Computed values

Formula & Symmetry & Case & Functional & Remark & Result & experimental value \\
\hline
Ag4 Ca1 Zn2 & I4/mmm, no. 139 & (100) facet, 10.4 Å film & PET-OMat-S (machine-learned potential) & - & surface energy per unit area 0.85 J m⁻² & - \\
Ba3 Nb4 O12 & Im-3m, no. 229 & neutral H interstitial, 38-atom cell, from the pure elements & SOGGA & doubtful: it includes the strain energy of another functional's geometry & E_form 0.66 eV & - \\
Au1 In1 Mg1 & P-62m, no. 189 & neutral Mg-on-Au antisite (next to 3 In and 6 Mg), 27-atom cell, from the pure elements & PET-OMat-S (machine-learned potential) & - & E_form 1.02 eV & - \\
Mn2Ru5RhGa4 & Cm & - & r²SCAN & not the ground state & density 10.27 g/cm3; average distance from each atom to its closest neighbor 2.563 Å; cell parameter a 8.469 Å; lattice parameter b 6.019 Å; cell length c 6.671 Å; angle between the a and c axes of the conventional cell 108.5 ° & - \\
ScSCl & Pmmn & sheet, 3 layers & LDA & - & ionization potential 6.88 eV & - \\
rock-salt InSe & Fm-3m & Sc substituting for In, 12.5% Sc & HSE06 & doubtful: the k-mesh, or the interpolation on it, may be too coarse & DOS near EF (about ±0.4 eV) 0.344 states/eV per atom & - \\
H1 K1 O1 & P21/c, no. 14 & (010) facet, 3.9 Å film & HSE06 & - & electron affinity (EA) 0.90 eV & - \\
post-perovskite MgGeO3 & Cmcm, no. 63 & - & SevenNet-0 (machine-learned potential) & - & cell volume per atom 9.4 A^3/atom & MgGeO3 (C2/c): volume 10.88 Å³/atom (293 K, diffraction) \\